Computed values

compound, symmetry, system, method, remark, result, experimental value
VNb3Se10, Pm, -, rVV10, -, volume 26.5 Å³/atom, -
PbSnGe2Si2, P-1, -, WC, doubtful: it includes the strain energy of another functional's geometry, energy of formation 0.17 eV/atom, -
ordered Hg0.5Cd0.5C2N2S2, I-4, -, GGA-PBEsol, without LO-TO splitting, top optical phonon 2163 cm-1, highest zone-centre phonon = 2120 cm⁻¹ (FTIR absorption)
Sn6Si5Ge, Cm, -, MACE-MPA-0 (machine-learned potential), -, shear modulus (Hill average) 23.30 GPa; Young's modulus (Hill average) 61.92 GPa; highest zone-centre vibration of the computed cell 375.8 cm⁻¹; energy of mixing from SnGe and SnSi in the Imm2 structure 7.069 meV/atom; Poisson's ratio (Hill average) 0.329; Vickers hardness (empirical estimate) 3.518 GPa, -
PtCaH2, R-3m, -, PET-MAD-S 1.6 (machine-learned potential), -, volume 14.1 Å³/atom, -
GaPt2Mg4Ge, P-6m2, -, GGA-PBEsol, -, lowest optical phonon at the zone centre (negative if imaginary) 66.83 cm⁻¹; resistivity from phonons at 300 K (in the basal plane) 6.661 μΩ cm; resistivity from phonons at 300 K (along c) 172.6 μΩ cm; electron-phonon coupling constant λ 0.207; electrons' mean free path at 300 K 22.57 nm, -
Ti6In2O, P-3m1, -, MACE-MPA-0 (machine-learned potential), doubtful: the cell is unstable against strain in DFT, bulk modulus 124 GPa, -
A15 PtTi3, -, "biaxial ε∥ = -1%, (111) plane", r2SCAN meta-GGA, -, lattice constant a 5.008 Å; density 8.960 g/cm³; mean distance to the nearest neighbour 2.572 Å; shortest distance from Pt to its first shell of neighbours 2.778 Å; longest distance from Pt to its first shell of neighbours 2.821 Å; strain normal to the (111) plane 1.113 %, unstrained PtTi3 (Pm-3n): a = 5.03 Å (diffraction)
V7Ru, Im-3m, -, MACE-MPA-0 (machine-learned potential), without LO-TO splitting, top optical phonon 268 cm-1, -
NbPt, Pmma, +0.8% uniaxial strain along [001], SG4, -, lowest optical phonon at the zone centre (negative if imaginary) 94.25 cm⁻¹, -
CrRbF6, R-3, "under biaxial strain of -3.6% in the (0001) plane, other dimensions fixed", HSE06 hybrid DFT, -, calculated band gap 2.87 eV, -
Al3Li, Cmmm, -, PBEsol+D3(BJ), -, density of states within about 0.2 eV of the Fermi level 0.374 states/eV per atom; mean Fermi velocity 10.85 10⁵ m/s, -
SrSe2, C2/c, on the lattice of SrS2, HSE06 hybrid DFT, -, calculated smallest direct gap 1.327 eV, -
ZnZrTi2, P4mm, -, HSE06 hybrid DFT, -, calculated band gap 0.00 eV, -
HfSnPtSe6, R3, -, HSE06+D3(BJ), -, volume 23.2 Å³/atom, -
1T-CrSe2, -, -, GGA-PBEsol, -, calculated band gap 0.00 eV, "CrSe2 (1H (trigonal prismatic) monolayer, P63/mmc): band gap = 0.75 eV (monolayer, film, nanostructure, scanning tunneling spectroscopy)"
In3NiLa4, Pmm2, -, HSE06 hybrid DFT, -, energy of formation -0.48 eV/atom, -
MgSc2SnN4, I-42m, -, r2SCAN meta-GGA, -, density 4.209 g/cm³; mean distance to the nearest neighbour 2.091 Å; lattice constant a 4.869 Å; lattice constant c 9.617 Å; mean distance from the Sn site to its 4 nearest neighbours 2.083 Å, -
Al3BN2P2, P-4m2, -, GGA-PBEsol, -, calculated smallest direct gap 0.337 eV, -
SnNbBa2O6, Fm-3m, -, BEEF-vdW, -, bulk modulus 121 GPa, -
Y2NO, R-3m, in the unit cell of Sc2NO, r2SCAN meta-GGA, -, phonon-limited resistivity at 300 K 6.6 μΩ cm, -
Ba2N2H, C2/c, "biaxial ε∥ = +2%, (001) plane", GGA-PBEsol, -, "density of states within about 0.2 eV of the Fermi level 0.390 states/eV per atom; energy relative to the unstrained cell 1.928 meV/atom; mean in-plane stress, positive in tension 0.847 GPa", -
SbGaSO6, P312, -, r2SCAN+D3(BJ), -, energy of formation -1.26 eV/atom, -
ZnCu2I4, P-42m, -, DD-r2SCANH+SOC, -, calculated band gap 3.08 eV, "ZnCu2I4 (I-42m): band gap = 3.1 eV (film, optical absorption)"
AlB2-type ZrB2, P6/mmm, +3% shear strain between [0001] and [1-100], WC, -, density of states within about 0.2 eV of the Fermi level 0.109 states/eV per atom, -
SnHgCu2Se3Te, Cm, "biaxial ε∥ = -1%, (010) plane", GGA-PBEsol, -, lowest optical phonon at the zone centre (negative if imaginary) 33.26 cm⁻¹, -
ordered Al0.5Sc0.5N, C2/m, "biaxial ε∥ = +1.5%, (100) plane", RS-DDH, -, calculated band gap 1.93 eV, -
AlCuW, Imma, -, EAM (force field), -, shear modulus (Hill average) 59.32 GPa; Young's modulus (Hill average) 159.5 GPa; Poisson's ratio (Hill average) 0.345; longitudinal speed of sound in a polycrystal 4.906 km/s; transverse speed of sound in a polycrystal 2.389 km/s; elastic Debye temperature 326.9 K, -
SnHgS2, P4/mmm, -, rev-vdW-DF2, -, volume 23.4 Å³/atom, -
V2MoIr, Fm-3m, -, HSE06 hybrid DFT, -, density of states within about 0.2 eV of the Fermi level 0.838 states/eV per atom; shear modulus (Hill average) 132.2 GPa; Young's modulus (Hill average) 343.6 GPa; elastic constant C11 477.9 GPa; elastic constant C12 189.9 GPa; elastic constant C44 124.9 GPa, -
Ni2PdRhGe2, P4mm, -, HSE06 hybrid DFT, -, density of states within about 0.2 eV of the Fermi level 0.254 states/eV per atom, -
LiO, C2/m, -, GGA-PBEsol, -, shortest distance from Li to its first shell of neighbours 1.955 Å; longest distance from Li to its first shell of neighbours 2.049 Å, -